Computed values

Calculations on calcium iridium rhodium oxide (CaIrRhO6) (P-31m, no. 162) with HSE06 hybrid DFT yield a largest spin moment on one atom of 1.111 μB.

With WC, we obtain for Ba2CoPtN (P4/mmm) (on the lattice of Ca2CoPtN) (remark: doubtful) a largest spin moment on one atom of 0.000 μB.

With optB86b-vdW+SOC, we obtain for the Pu-Pt compound PuPt2 (Fd-3m, no. 227) a largest spin moment on one atom of 4.677 μB and a largest orbital moment on one atom, in size of 2.576 μB.

Calculations on La2ScFeO6 (P-6m2) with DFT (PBEsol) yield a largest spin moment on one atom of 3.905 μB.

Calculations on zinc manganese chromium oxide (ZnMn2CrO6) (R3, no. 146) (-0.75% isotropic strain within the (0001) plane) with r2SCAN meta-GGA yield a largest spin moment on one atom of 3.402 μB, an energy relative to the unstrained cell of 1.351 meV/atom and a mean in-plane stress, positive in tension of -2.731 GPa.

With DFT-LDA, we obtain for VTe2 (P63mc) (at 1 GPa) (remark: doubtful) a largest spin moment on one atom of 0.000 μB.

With SCAN, we obtain for lithium barium chromium oxide (Li2BaCrO4) (I-42m, no. 121) (at the lattice parameters of Li2SrCrO4) a largest spin moment on one atom of 1.769 μB.

Calculations on VInSbF6 (P3, no. 143) (spin spiral, turn angle 120°) with DFT-LDA (remark: doubtful: it relaxed to a cell whose proportions differ from the given one's by over 8%) yield a largest spin moment on one atom of 2.458 μB and an energy relative to the parallel start of -3.797 meV per V atom.

Measurements on Sr3Fe3Si2NbO14 (P321) find an ordered moment of 3.87 μB (for Fe, 1.8 K, neutron powder diffraction). Calculations on Sr3Fe3Si2NbO14 (P321) (spins up-up-down) with DFT-LDA (remark: doubtful: differences from other cells or methods may come from unequal k-meshes, smearings or other settings) yield a largest spin moment on one atom of 3.817 μB.

Calculations on chromium nickel fluoride (CrNiF6) (R-3, no. 148) with DFT-LDA yield a largest spin moment on one atom of 1.720 μB.

Experiment gives unstrained TiNiSn (F-43m) a Debye temperature of 417 K (calorimetric, low-temperature specific heat). Experiment gives unstrained TiNiSn (half-Heusler, F-43m) a Poisson's ratio of 0.271 (polycrystal, RUS). With BLYP, we obtain for titanium nickel stannide (F-43m, no. 216) (at the lattice parameters of ZrNiSn) a largest spin moment on one atom of 0.000 μB, a Poisson's ratio (Hill average) of 0.247, a longitudinal speed of sound in a polycrystal of 4.460 km/s, a transverse speed of sound in a polycrystal of 2.585 km/s and an elastic Debye temperature of 313.6 K.

Calculations on the Ru-Ir-Co compound Ru2Ir9Co (P4/mmm, no. 123) (-1.2% isotropic strain within the (001) plane) with r2SCAN meta-GGA (remark: doubtful) yield a largest spin moment on one atom of 2.028 μB.

With HSE06+D3(BJ), we obtain for V3ZrS3Se5 (Cm, no. 8) a largest spin moment on one atom of 1.610 μB.

With HSE06 hybrid DFT, we obtain for strontium cobalt platinum oxide (Sr3CoPtO6) (R-3c, no. 167) a largest spin moment on one atom of 2.688 μB.

Calculations on HfZrMoTiO8 (P222) with HSE06 hybrid DFT yield a largest spin moment on one atom of 1.229 μB.

Calculations on NaCuPS4 (I-4) with DFT (PBEsol) (remark: doubtful: the smearing may have much effect on the result) yield a largest spin moment on one atom of 0.246 μB.

Calculations on BaSrCrNbO6 (F-43m, no. 216) (AFM, alternating (111) planes) with DD-RSH-CAM yield a largest spin moment on one atom of 2.901 μB.

Calculations on cesium manganese oxide (Cs3MnO4) (I-42m, no. 121) with r2SCAN meta-GGA yield a largest spin moment on one atom of 1.698 μB.

Calculations on OsS2Br12 (C2/m, no. 12) with DFT-LDA yield a largest spin moment on one atom of 1.237 μB.

Calculations on GdAgOSe (P4/nmm, no. 129) (+1.5% isotropic strain within the (001) plane) with DFT (PBEsol) yield a largest spin moment on one atom of 6.770 μB, an energy relative to the unstrained cell of 3.790 meV/atom and a mean in-plane stress, positive in tension of 2.282 GPa.

Calculations on manganese chromium titanium selenide (MnCr2TiSe6) (R3, no. 146) with r2SCAN meta-GGA yield a largest spin moment on one atom of 4.221 μB.

Calculations on Rb2AgHoF6 (I4/m) with HSE06 hybrid DFT yield a largest spin moment on one atom of 3.928 μB.

Calculations on FeNO4 (C2, no. 5) with LC-ωPBE yield a largest spin moment on one atom of 4.170 μB.

Experiment gives CrSBr (Pmmn) an ordered moment of 3.09 μB (for Cr, at 1.8 K, by neutron diffraction, on a powder). With r2SCAN+rVV10, we obtain for CrSBr (Pmmn) (on the lattice of CrSCl) a largest spin moment on one atom of 3.020 μB.